First-principles data

| crystal | symmetry | theory | mean atomic volume [Å³/atom] | experimental value |
|---|---|---|---|---|
| tetragonal LaB2C2 | I4/mcm, #140 | r2SCAN | 12 | LaB2C2 (P4/mbm): volume 11.55 Å³/atom (diffraction) |
| monoclinic Ca2AlGeAs | P21/m, #11 | r2SCAN | 25 | - |
| orthorhombic KMgAuSe2 | Cmme, #67 | r2SCAN+rVV10 | 27 | - |
| orthorhombic CaY3S4 | Pmmm, #47 | r2SCAN | 21 | - |
| monoclinic C17H17N3O2S | P21, #4 | r2SCAN+rVV10 | 10 | - |
| monoclinic NbW4Mo | C2/m, #12 | r2SCAN | 16 | - |
| anatase HfO2 | - | r2SCAN | 14 | HfO2 (P21/c): volume 11.53 Å³/atom (diffraction) |
| hexagonal LiScGe | P-62m, #189 | r2SCAN | 17 | - |
| tetragonal WMnNi6 | P4/mmm, #123 | r2SCAN | 11 | - |
| tetragonal RuRh4Al5 | P4/mmm, #123 | r2SCAN | 13 | - |
| C7H5ClN2O2 | P-1 | r2SCAN+rVV10 | 11 | volume 12.06 Å³/atom (298 K, diffraction) |
| trigonal LiSrCeCl6 | P-31c, #163 | r2SCAN+U | 29 | - |
| Fr3NpF6 | C2/m | r2SCAN | 27 | - |
| monoclinic C12H12N2S2 | P21/c, #14 | r2SCAN+rVV10 | 10 | - |
| MnRhPdSn | I-4m2 | r2SCAN | 16 | - |
| hexagonal CaFe6As4 | P-6m2, #187 | r2SCAN | 15 | - |
| monoclinic Nb2RhTe6 | C2/m, #12 | r2SCAN+rVV10 | 26 | - |
| UCI | C2/m | r2SCAN+rVV10 | 24 | - |
| orthorhombic Ti2TaC3 | Pnma, #62 | r2SCAN | 10 | - |
| K2EuTa5O15 | Pbam | r2SCAN | 13 | K2EuTa5O15 (P4/mbm): volume 13.16 Å³/atom (diffraction) |
| rhombohedral Na3LiPb3O8 | R-3m, #166 | r2SCAN | 13 | - |
| Eu2Au6Al3 | R-3c | r2SCAN | 20 | - |
| hexagonal K6HgSe4 | P63mc, #186 | r2SCAN+rVV10 | 33 | - |
| orthorhombic Cu2NiSiSe4 | Fmm2, #42 | r2SCAN | 21 | - |